First-principles data

When trigonal Pb₂Ga₂Te₅ in No. 164 is calculated with DFT-LDA (remark: doubtful: it includes the strain energy of another functional's geometry), the energy of formation is -0.2 eV per atom. When tetragonal ordered PbHf₀.₅Ti₀.₅O₃ in No. 99 is calculated with DFT-LDA (remark: doubtful), the energy of formation is -2.8 eV per atom. When tetragonal ordered In₀.₅Ga₀.₅Te in No. 108 is calculated with rev-vdW-DF2, the energy of formation is -0.3 eV per atom. We ran PET-OMAD-S (machine-learned potential) on monoclinic AlBAs₂ in No. 12 (remark: doubtful: it includes the strain energy of another functional's geometry) and found that its energy of formation is 0.0 eV per atom. When trigonal Ge₃C in No. 156 is calculated with DFT-LDA, the energy of formation is 0.6 eV per atom. When YIn2N3 in P-3m1 is calculated with DFT-LDA, the energy of formation is -0.7 eV per atom. We ran DFT-LDA on monoclinic ordered Sb₂S₁.₅Se₁.₅ in No. 10 and found that its energy of formation is -0.3 eV per atom. We ran DFT (PBE) on tetragonal Sr₂SbNbO₆ in No. 123 and found that its energy of formation is -2.3 eV per atom. We ran AM05 on MgTi2O5 in Cmc21 and found that its energy of formation is -3.1 eV per atom. In experiments on MgTi2O5 (Cmcm), the formation enthalpy is -2509 kJ/mol (298 K, NIST-JANAF thermochemical tables). We ran PET-OMat-S (machine-learned potential) on tetragonal RbZn₂Al₂ in No. 139 (remark: doubtful: it relaxed to a cell whose proportions differ from the given one's by over 8%) and found that its energy of formation is 0.2 eV per atom. When monoclinic ordered In₀.₅Ga₀.₅YN₂ in No. 6 is calculated with MACE-MPA-0 (machine-learned potential), the energy of formation is -0.8 eV per atom. We ran DFT (PBE) on HfZrTi2O8 in P2 and found that its energy of formation is -3.2 eV per atom.